First-principles data

## MoCo [R-3m]
DFT-PBE results
remark: not the ground state
calculated density: 9.647 g cm⁻³
mean distance to the closest neighbouring atom: 2.647 Å
length of lattice vector a: 2.676 Å
c: 12.90 Å
closest interatomic contact involving molybdenum: 2.647 Å

## TiFePd₃Ni₃ [P4̄m2, No. 115]
DFT-PBEsol results
calculated density: 9.823 g cm⁻³
mean distance to the closest neighbouring atom: 2.564 Å
length of lattice vector a: 3.704 Å
c: 7.381 Å
mean Ti-site bond distance (CN = 12): 2.661 Å

## MoSTe [R3m, No. 160]
r2SCAN+D3(BJ) results
calculated density: 6.719 g cm⁻³
mean distance to the closest neighbouring atom: 2.519 Å
length of lattice vector a: 3.350 Å
c: 19.50 Å
mean Mo-site bond distance (CN = 3): 2.424 Å

## HfS₂ [P6₃/mmc, No. 194]
rev-vdW-DF2 results
calculated density: 6.136 g cm⁻³
mean distance to the closest neighbouring atom: 2.562 Å
length of lattice vector a: 3.514 Å
c: 12.28 Å
mean S-site bond distance (CN = 3): 2.562 Å
measured: HfS2 (hexagonal, P-3m1): density 6.03 g/cm³ (theoretical density)

## NbTaAl₁₀ [P312, No. 149]
DFT-PBEsol results
calculated density: 4.689 g cm⁻³
mean distance to the closest neighbouring atom: 2.788 Å
length of lattice vector a: 4.975 Å
c: 8.981 Å
mean Ta-site bond distance (CN = 12): 2.829 Å

## orthorhombic BaCO₃ [Pnma, No. 62]
DFT-PBEsol results
calculated density: 4.405 g cm⁻³
mean distance to the closest neighbouring atom: 1.580 Å
length of lattice vector a: 6.333 Å
unit-cell edge length b: 5.292 Å
c: 8.878 Å
mean Ba-site bond distance (CN = 12): 2.887 Å
measured: density 4.3 g/cm³ (288 K), a = 6.428, b = 5.316, c = 8.892 Å (diffraction, on the paper's own axes)

## YPd₂Si₂ [I4/mmm, No. 139]
DFT-PBEsol results
calculated density: 7.146 g cm⁻³
mean distance to the closest neighbouring atom: 2.525 Å
length of lattice vector a: 4.094 Å
c: 9.924 Å
mean Pd-site bond distance (CN = 4): 2.437 Å
measured: a = 4.128, c = 9.857 Å (powder, X-ray diffraction)

## InNiAu₂Sn₂ [Immm, No. 71]
DFT-PBEsol results
calculated density: 11.58 g cm⁻³
mean distance to the closest neighbouring atom: 2.737 Å
length of lattice vector a: 3.305 Å
unit-cell edge length b: 4.275 Å
c: 16.34 Å
mean Ni-site bond distance (CN = 8): 2.677 Å